First-principles data

formula	symmetry	system	method	theoretical band gap [eV]	experiment
MnAu2	I4/mmm	under an applied pressure of 10 GPa	AM05	0.00	-
cubic lanthanum aluminate	Pm-3m	biaxially strained by -2.25% in the (001) plane	r2SCAN meta-GGA	3.42	unstrained LaAlO3 (perovskite): band gap 5.6 eV (d-state bandgap)
ordered GaSb0.25As0.75	P-43m	at the lattice parameters of In4SbAs3	HSE06 hybrid DFT	0.00	GaSb0.25As0.75 (alloy, F-43m): band gap 1.08 eV (film, 300 K, photoemission)
ordered Sn0.25Si0.75O2	Fmm2	-	HSE06@PBE	5.45	-
MoTaTe4	P-6m2	under an applied pressure of 3 GPa	vdW-DF-C09	0.00	-
ordered In0.5Ga0.5N	P3m1	biaxially strained by +0.75% in the (0001) plane	HSE06@PBE	1.46	In0.5Ga0.5N (alloy, wurtzite, P63mc): band gap 1.75 eV (film, 295 K, optical absorption)
ordered AlAs0.5Sb0.5	P3m1	-	GW (G0W0 from PBE)	1.13	-
Cu2CoSnTe4	C2	-	DFT (PBEsol)	0.00	-
InCd3	Pm-3m	-	LDA (VWN)	0.00	-
Hf2ZrNbO8	Amm2	-	LAK	0.00	-
PtPdSe3S	P21	-3% [010] uniaxial strain	HSE06@PBE	1.28	-
ordered In0.75Ga0.25P	Pmm2	-	DFT (PBE)	0.81	In0.75Ga0.25P (P63mc): band gap 1.6 eV (nanostructure, 10 K, photoluminescence assigned to band-to-band emission)
Sn2Ge2S4TeSe3	-	sheet, -0.8% biaxial strain in its plane	DFT (PBEsol)	0.00	-
ordered In0.25Al0.75N	P3m1	ε = -3.6% along [0001], all other strain components zero	LAK	2.44	-
NaAuC2N2	R-3	+1% biaxial strain in the (0001) plane	HSE06@PBE	2.19	-
InGaPAs	R3m	+2.4% biaxial strain in the (0001) plane, other dimensions held	HSE06 hybrid DFT	0.68	-
α-quartz-type beryllium fluoride	-	+1.5% equibiaxial strain in (0001), other strain components zero	GW (G0W0 from PBE)	12.89	-
ordered Mg0.5Zn0.5S0.5Se0.5	P3m1	biaxially strained by +3% in the (0001) plane	GW (G0W0 from PBE)	2.66	-
MgCd3Zn3Se7	R3m	biaxially strained by +1.5% in the (0001) plane	DFT-LDA	0.88	-
PbZnSeTe	R3m	on the lattice of PbSnSeTe	HSE06@PBE	0.97	-
wurtzite magnesium oxide	-	-	GW (G0W0 from LDA)	6.00	MgO (NaCl type, Fm-3m): band gap 8.0 eV
NbMoSe2Te2	P-6m2	biaxially strained by +2% in the (0001) plane	optB88-vdW	0.00	-
In2ScLaO6	P-6m2	-	HSE06 hybrid DFT	2.56	-
Sn3CdO4	C2/m	on the lattice of Sn3GeO4	DFT-LDA	0.44	-